When Mn2CoGa in P4/nmm is calculated with r²SCAN, the density is 7.65 g/cm³, the energy above competing phases is 15 meV/atom, the cohesive energy is 3.76 eV/atom and the states at Fermi level is 0.40 per eV per atom. We ran RPBE on Zr9Sn3C8 in R-3m (compare: mixture) and found that its volume in RPBE is 15.62 Å³ per atom and its formation energy in RPBE is -0.645 eV per atom. In the lab, RhBi2 (P21/c) shows a volume of 24.14 Å³/atom (diffraction). We ran r2SCAN+rVV10 on RhBi2 in P31m and found that its volume is 25.2 Å³/atom. We ran r²SCAN on NaLi3Rh2O6 in C2/m (remark: the magnetic order is undecided) and found that its largest atomic moment is 0.52 μB, its magnetisation is 0.20 T, its size of the spin polarisation at Fermi level is 100 % and its lead of parallel spins over the best other order is 4 meV per magnetic atom. We ran r2SCAN+rVV10 on K2CaSnCl6 in P21/c and found that its calculated band gap is 4.01 eV. We ran HSE on AgGaP2S6 in Pbca and found that its calculated band gap is 3.33 eV. We ran r2SCAN+rVV10, against HSE06's band edges on a Be atom occupying an Al lattice site (Be_Al) in AlPoI in Pmn2_1 and found that its defect's deepest level, from the nearer band edge is 0.56 eV, its defect's acceptor level, above the valence-band top is 0.56 eV and its defect's classical barrier to capture is 1.99 eV. We ran r²SCAN on the (100) facet of HgSO4 (mercuric sulfate) in Pmn2_1 and found that its surface energy is 0.35 J/m2. When TiFeGe2 in Pbam is calculated with r²SCAN, the bulk modulus is 134 GPa. We ran r²SCAN on YCu8 in R-3m and found that its density is 8.20 g/cm³, its energy above competing phases is 30 meV/atom, its cohesive energy is 4.02 eV/atom and its states at Fermi level is 0.43 per eV per atom. When Pd4Ag3Hg in Amm2 is calculated with r²SCAN, the net moment is 0.00 μB/atom. We ran r²SCAN on Hf2ZrN in Cmmm and found that its net moment is 0.00 μB/atom. When Y3Pd15Bi2 in P4/mmm is calculated with r²SCAN, the bulk modulus is 140 GPa. When KThPa2O3N3 in C2/m is calculated with r2SCAN+rVV10, the volume is 16.7 Å³/atom. We ran r²SCAN on HfTa2N (110) in P4/nmm and found that its work function is 4.03 eV. When L10 FePd in P4/mmm (double counting: fixed, kelvin: 600) is calculated with r2SCAN+DMFT at 600 K with a fixed double counting, the magnetic ions' share of the states at the poorer edge of the gap by DMFT, taken as 0 if there is no gap or a wide band sets it is 0.00 %. We ran r2SCAN+U on CuMn2AlO6 in P-1 and found that its bulk modulus is 114 GPa. When CuAlSi2P4 (100) in I-4 (slab: large) is calculated with the study of adsorption in HSE06+D4 (starting from r2SCAN's structures) (remark: at this coverage), the adsorption energy of H by HSE06+D4 is -0.15 eV. When Ba5In3HfTa3O18 in P21/m is calculated with r²SCAN, the net moment is 0.00 μB/atom. We ran r²SCAN on CoIr14Ga16 in Fm-3m and found that its bulk modulus is 232 GPa. We ran the study of adsorption in HSE06 (starting from r2SCAN+rVV10's structures) on half-Heusler HfCoSb (110) (slab: large) and found that its adsorption energy of NH3 by HSE06 is -1.19 eV. When CoCu3Al4 in P4/mmm is calculated with r²SCAN, the mean energy of a set of vacancies is -0.05 eV. We ran r2SCAN+rVV10 on Hf2Be2PbTe2 in Cmmm and found that its net moment is 0.00 μB/atom. When Ti17Ta3PtAu11C16 in P-3m1 is calculated with r²SCAN, the net moment is 0.00 μB/atom.